First-principles data

Q: What does rVV10 give for Hf2NbSb in No. 123?
A: The density of states N(E) averaged over approximately E_F ± 0.2 eV is 0.644 states/eV per atom and the Fermi-surface average of v_F is 4.289 10⁵ m/s.

Task: estimate the r²SCAN result for TiPt5 in No. 65 (remark: without LO-TO splitting).
Answer: highest phonon wavenumber at q = 0 (without LO–TO splitting) 226 cm⁻¹

Q: What does r²SCAN give for NaCaMgInBr6 in No. 146?
A: The ρ_calc is 3.667 g/cm3, the nearest-neighbor distance averaged over all atoms is 2.795 Å, the unit cell dimension a is 7.520 Å, the unit-cell edge length c is 18.91 Å and the average distance from the Mg site to its 6 nearest neighbors is 2.694 Å.

Task: estimate the PET-MAD-S 1.6 (machine-learned potential) result for MgZrCuZn in No. 216 (remark: without LO-TO splitting).
Answer: highest phonon wavenumber at q = 0 (without LO–TO splitting) 271 cm⁻¹

Task: estimate the r²SCAN result for RbHgGaF6 in No. 149 (remark: doubtful).
Answer: directional harmonic mean hole mass ⟨1/m_h*⟩⁻¹ 6.209 mₑ

Q: What does HISS+SOC give for AgSnSb in F-43m (remark: without LO-TO splitting)?
A: The highest phonon wavenumber at q = 0 (without LO–TO splitting) is 108 cm⁻¹.

Task: estimate the r²SCAN result for NbAl7 in No. 10.
Answer: ρ_calc 3.616 g/cm3, nearest-neighbor distance averaged over all atoms 2.767 Å, unit cell dimension a 4.921 Å, unit-cell parameter b 2.884 Å, unit-cell edge length c 9.224 Å and β (conventional cell) 98.74 deg

Q: What does HSE give for Mg2CdZnO4 in P-4m2 (-0.5% uniaxial strain along [001])?
A: The calculated minimum direct band gap is 2.932 eV.

Q: What does PBEsol+D3(BJ)-ATM give for Cu2ZnBr4 in No. 111 (at 3 GPa)?
A: The volume per atom is 22 A^3/atom.

Q: What does GGA-PBEsol give for CaSnAs2 in I-42d (remark: doubtful: the cell is unstable against strain in DFT)?
A: The single-crystal elastic constant C11 is 97.82 GPa, the single-crystal elastic constant C12 is 42.55 GPa, the single-crystal elastic constant C13 is 30.39 GPa, the single-crystal elastic constant C33 is 23.45 GPa and the single-crystal elastic constant C44 is 10.94 GPa.

Task: estimate the DFT-LDA result for Ca3SSe2 in No. 71.
Answer: volume per atom 23 A^3/atom

Task: estimate the BLYP result for Ta10CoRh in I4/mmm.
Answer: density of states N(E) averaged over approximately E_F ± 0.4 eV 0.929 states/eV per atom

Q: What does optB88-vdW give for VPt2S3Se3 in No. 156?
A: The magnetization M is 0.1 μB per atom.

Q: What does DD-r2SCANH give for MgZn4SSe4 in No. 119 (+2% uniaxial strain along [001])?
A: The calculated minimum direct band gap is 3.155 eV.

As measured, unstrained Bi2Te3 (rhombohedral, R-3m) has a band gap of 0.14 eV (ceramic, 300 K, FTIR optical absorption).
Task: estimate the HLE16 result for tellurobismuthite (dibismuth tritelluride) (-3.6% uniaxial strain along [1-100]).
Answer: calculated band gap 1.0 eV

Q: What does r²SCAN give for CaAu5Zn in No. 119 (on the lattice of SrAu5Zn) (remark: doubtful)?
A: The density of states N(E) averaged over approximately E_F ± 0.2 eV is 0.354 states/eV per atom.

Task: estimate the r²SCAN result for LuZn3InO6 in No. 160.
Answer: formation enthalpy -2.0 eV atom⁻¹

Task: estimate the r²SCAN result for Hg5Se2Te3 in No. 160 (+1.5% uniaxial strain along [1-100]).
Answer: volume per atom 33 A^3/atom

Q: What does DFT-LDA give for Bi2TeO6 in No. 68?
A: The directional harmonic mean hole mass ⟨1/m_h*⟩⁻¹ is 1.811 mₑ.

Task: estimate the GGA-PBEsol result for In3GaPSb3 in No. 6.
Answer: wavenumber of the lowest-lying optical phonon at the Brillouin zone centre (negative if imaginary) 25.67 cm⁻¹

Task: estimate the HSE06+D3(BJ) result for Mo2Se3Te in No. 187.
Answer: formation enthalpy -0.6 eV atom⁻¹

Q: What does HSE give for TiSnS4 in No. 82 (on the lattice of HfSnS4)?
A: The calculated band gap is 2.0 eV.

Task: estimate the MS1 result for NbNi2 in No. 71 (+3.6% biaxial strain in the (001) plane).
Answer: density of states N(E) averaged over approximately E_F ± 0.2 eV 0.697 states/eV per atom, Fermi-surface average of v_F 3.587 10⁵ m/s, energy difference ΔE with respect to the unstrained lattice 34.48 meV per atom and half-trace of the in-plane stress tensor (compression negative) 11.71 GPa

Q: What does SCAN+rVV10 give for BaAlP2O8 in No. 164?
A: The calculated band gap is 0.0 eV.